DFT results

dhcp Ag (at a pressure of 2.5 GPa) was studied in r2SCAN, where its basal-plane ρλ equals 8.452 10⁻¹⁶ Ω m² and its product of resistivity and electron mean free path along the c direction equals 8.682 10⁻¹⁶ Ω m².

trigonal TaMoCO [P3m1] was studied in PBEsol (remark: doubtful), where its directionally averaged bare plasma frequency equals 4.776 eV and its bare in-plane plasma frequency ω_p,ab equals 5.562 eV.

Within PBE, cubic SrF2 [Fm-3m] (at 3 GPa) is found to have a calculated direct band gap of 7.068 eV.

Within LDA, tetragonal Ti₂RuMo [P4/mmm] is found to have a mean density of states in a window of roughly ±0.2 eV centred on E_F of 0.715 states/eV per atom and an average v_F of 5.364 10⁵ m/s.

Within PBEsol, wurtzite MgTe [P6₃mc] is found to have an average volume per atom of 33.4 Å3/atom. As measured, MgTe (P63mc) has a volume of 32.42 Å³/atom (diffraction).

Within PBEsol, low quartz (SiO₂) (remark: without LO-TO splitting) is found to have an ω_max(Γ) of 1140 cm^-1. Experiment gives SiO2 (P3121) a highest zone-centre phonon of 1157 cm⁻¹ (1.5 K, infrared reflectivity fit).

Within r2SCAN, cubic CsCdCl₃ [Pm-3m] (remark: doubtful) is found to have a reciprocal of the direction-averaged inverse hole effective mass of 0.631 mₑ.

Within r2SCAN, tetragonal TiZr₂N₃ [I4/mmm] is found to have a mean density of states in a window of roughly ±0.2 eV centred on E_F of 0.364 states/eV per atom.

Within WC, rhombohedral NaNCO [R3m] is found to have a calculated direct band gap of 4.707 eV.

hexagonal Zr₂RuC [P6₃/mmc] was studied in r2SCAN, where its ΔH_f equals -0.59 eV per atom.

cubic VW₃ [Fm-3m] was studied in PBEsol, where its isotropic aggregate V_P equals 5.296 km s⁻¹, its v_t (polycrystal) equals 2.773 km s⁻¹ and its θ_D from the mean sound velocity equals 374.3 K.

Within PET-OMat-S+D3(BJ) (machine-learned potential), cubic ordered Mg₀.₇₅Cd₀.₂₅Se [P-43m] is found to have a ΔH_f of -1.06 eV per atom.

CsCl-type RuAl ((001) plane strained biaxially by +0.8%) was studied in optB88-vdW (remark: doubtful), where its ΔE vs. the undeformed cell equals 1.544 meV/atom.

CaCN2 [R-3m] was studied in HSE06@PBE, where its calculated direct band gap equals 5.646 eV.

Within r2SCAN, Li3Sb [Fm-3m] (+1.6% biaxial strain in the (001) plane) is found to have a density of 3.343 g/cc, an average nearest-neighbor distance of 2.845 Å, a shortest Sb–X distance (X in the first shell) of 2.845 Å, a maximum first-shell bond length around antimony of 2.845 Å and a perpendicular strain ε_⊥ along the (001) normal of -1.515 %. As measured, unstrained Li3Sb (β, Fm-3m) has a density of 3.29 g/cm³.

cubic ordered LaAs₀.₂₅P₀.₇₅ [Pm-3m] was studied in PBEsol, where its modulus of rigidity (Hill average) equals 44.91 GPa, its VRH Young's modulus equals 112.6 GPa, its highest phonon frequency at q = 0 for the cell used in the calculation equals 208.6 cm^-1, its ΔH_mix relative to LaP (Fm-3m) and LaAs (Fm-3m) equals 5.805 meV/atom, its Poisson's ratio (Voigt–Reuss–Hill average) equals 0.253 and its isotropic aggregate V_P equals 4.956 km s⁻¹.